Computed values

Experimentally, IrSi (Pnma) has a work function of 5.08 eV (photoemission in UHV). PBEsol predicts that orthorhombic IrSi(001) surface (t$_{film}$ = 6.3 Å) has a work function of 4.97 eV.